compound & symmetry & case & observed & functional & calculated bandgap energy [eV] \\
\hline
strontium palladium bromide (SrPdBr6) & R-3 & - & - & DD-PBE0 & 1.95 \\
barium yttrium carbide (Ba7Y3C2) & Cmmm & - & - & DFT (PBEsol) & 0.00 \\
zirconium boride (ZrB12) & Fm-3m & biaxial ε∥ = -1.2%, (111) plane & unstrained ZrB12 (Fm-3m): band gap 0 eV (a metal, no gap) & HSE06 hybrid DFT & 0.00 \\
C6H10O3 & P3_2 & 8 GPa & - & GW (G0W0@HSE06) & 8.10 \\
Sc6TeO12 & R-3 & at 8 GPa & - & r2SCAN meta-GGA & 4.47 \\
RuGa2Al6 & P-62m & - & - & HSE06 hybrid DFT & 0.00 \\
calcium zinc arsenide (CaZn2As2) & P4/nmm & - & - & DFT (PBEsol) & 0.00 \\
C8H4N2 & P2_1/c & - & - & DSH & 5.91 \\
hexagonal LiO & - & - & optical gap 3.0 eV (powder, 295 K, UV/Vis diffuse reflectance) & MS1 & 2.85 \\
RhC6N6H3 & P-31m & +2.4% biaxial strain in the (0001) plane, other dimensions held & - & HSE06 hybrid DFT & 6.82 \\
ordered In0.5Sc0.5N & P-3m1 & - & - & HSE06 hybrid DFT & 2.09 \\
SnSi2O6 & C222 & at 5 GPa & - & HSE06@PBE & 5.31 \\
SrAuBi & R3m & - & - & HSE06 hybrid DFT & 0.00 \\
WSSe & P-6m2 & +1% biaxial strain in (0001), no Poisson relaxation & WSSe (P3m1): optical gap 1.89 eV (film, 1 layer, 4 K, reflectance contrast and photoluminescence) & DFT-LDA & 0.53 \\
Mo-Pt compound MoPt4 & I4/mmm & - & - & HSE06 hybrid DFT & 0.00 \\
GeSiO4 & P-421m & +1.6% biaxial strain in the (100) plane & - & HSE06@PBE & 4.65 \\
niobium molybdenum rhenium selenide (Nb2MoReSe8) & P3m1 & biaxial ε∥ = -3%, (0001) plane & - & MN12-SX & 0.00 \\
molybdenum sulfide (MoS3) & Pnma & - & - & TASK & 1.07 \\
Nb & - & applied [110]–[001] shear of +5.4% & unstrained Nb (Im-3m): band gap 0 eV (a metal, no gap) & HSE06 hybrid DFT & 0.00 \\
Pd-In compound Pd4In3 & R-3 & uniaxial strain ∥ [1-100]: +2.25%, transverse dimensions constant & - & HSE12s & 0.00 \\
cubic SrTiO3 & Pm-3m & +1.2% biaxial strain in the (111) plane & unstrained SrTiO3 (cubic perovskite, Pm-3m): band gap 3.2 eV & evGW@r2SCAN & 4.17 \\
3R-MoSe2 & R3m & -1% uniaxial strain along [0001] & MoSe2 (3-layer polytype, R3m): optical gap 1.51 eV (nanostructure, 2 layers, photoluminescence) & DFT-LDA & 0.83 \\
ordered Mg0.4Zn0.6S0.2Se0.8 & R3m & - & - & HSE06 hybrid DFT & 2.68 \\
USb2O6 & P-3m1 & - & - & HSE06 hybrid DFT & 2.40 \\
In2PSb & P-4m2 & at 1.5 GPa & - & HSE06 hybrid DFT & 0.00 \\
NbVNi4 & Pmmn & - & - & HISS & 0.00 \\
Y-Ru compound YRu & Pm-3m & - & - & MN12-SX & 0.00 \\
Ti4C3Bi & R-3m & - & - & r2SCAN meta-GGA & 0.00 \\
ordered SrMg0.5Hg1.5 & Cm & cell parameters taken from Sr2MgIn3 & - & HSE06 hybrid DFT & 0.00 \\
Au2ClF3 & P-1 & - & - & HSE06+D3(BJ) & 1.13 \\
lanthanum lutetium potassium fluoride (LaLuK2F8) & P4/mmm & - & - & r2SCANh & 8.09 \\
Zr-Ru-Zn compound Zr3RuZn2 & P4/mmm & - & - & r2SCAN+SOC & 0.00 \\